Computed values

| Compound | Space group | Case | experiment | Method | Remark | Result |
|---|---|---|---|---|---|---|
| La3NOS2 | C2/m | - | - | PBEsol | doubtful | harmonic mean of the directional hole effective masses 2.733 m₀ |
| tetragonal HfSrO3 | I4/mcm, tetragonal | - | - | SCAN+rVV10 | - | harmonic mean of the directional hole effective masses 2.148 m₀ |
| Sc2H2IBr3 | P3m1 | - | - | LDA | - | harmonic mean of the directional hole effective masses 1.542 m₀ |
| 2H-AlAgO2 | - | strained +1.2% in shear between [11-20] and [1-100] | - | r²SCAN | doubtful: two programs disagree under PBEsol | harmonic mean of the directional hole effective masses 3.056 m₀ |
| lead cadmium sulfide Pb3CdS4 | R-3m, rhombohedral | - | - | PBEsol | - | harmonic mean of the directional hole effective masses 0.284 m₀; Voigt–Reuss–Hill shear modulus 26.49 GPa; Hill-averaged Young's modulus 70.02 GPa; elastic stiffness constant C11 96.19 GPa; elastic stiffness constant C12 49.53 GPa |
| tungsten sulfide WS2 | P-6m2, hexagonal | +1.5% equibiaxial strain in (0001), other strain components zero | WS2 (single-layer 2H, P63/mmc): hole mass 0.45 m_e (monolayer, doped, 85 K, ARPES) | GFN1-xTB (tight binding) | doubtful: it relaxed to a cell whose proportions differ from the given one's by over 8% | harmonic mean of the directional hole effective masses 0.667 m₀; energy difference ΔE with respect to the unstrained lattice 5.695 meV atom⁻¹; avg. in-plane stress (+ = tension) 3.386 GPa |
| LaLuH2O2S2 | Pm | - | - | r²SCAN | doubtful | harmonic mean of the directional hole effective masses 0.590 m₀ |
| magnesium zinc oxide MgZn5O6 | C222, orthorhombic | +1.6% equibiaxial strain in (010), other strain components zero | - | PBEsol | - | harmonic mean of the directional hole effective masses 0.567 m₀; energy difference ΔE with respect to the unstrained lattice 5.043 meV atom⁻¹; avg. in-plane stress (+ = tension) 4.418 GPa |
| C16H12N2O8PtS4 | P-1 | at 8 GPa | - | r²SCAN+rVV10 | doubtful | harmonic mean of the directional hole effective masses 5.654 m₀ |
| BaScSnF | P4/nmm | - | - | r²SCAN | doubtful | harmonic mean of the directional hole effective masses 3.046 m₀ |
| CuPt-ordered Ga2PAs | R3m | at 1 GPa | - | GLLB-SC | - | harmonic mean of the directional hole effective masses 0.183 m₀ |
| C9H7N3OS | P-1, triclinic | - | - | PBEsol+D3 | doubtful | harmonic mean of the directional hole effective masses 5.968 m₀ |
| K2LiGaF6 | Fm-3m | at 2.5 GPa | - | PBEsol+D3(BJ) | doubtful | harmonic mean of the directional hole effective masses 2.567 m₀ |
| magnesium mercury zinc telluride Mg2Hg2ZnTe5 | I-4m2, tetragonal | (001) in-plane biaxial strain of +1% | - | vdW-DF-C09 | - | harmonic mean of the directional hole effective masses 0.211 m₀ |
| Sn2ZnO2Cl2 | C2/m | - | - | r²SCAN+rVV10 | - | harmonic mean of the directional hole effective masses 0.840 m₀ |
| C6H6BrN | P21/m, monoclinic | at 3 GPa | - | MS1 | doubtful | harmonic mean of the directional hole effective masses 3.559 m₀ |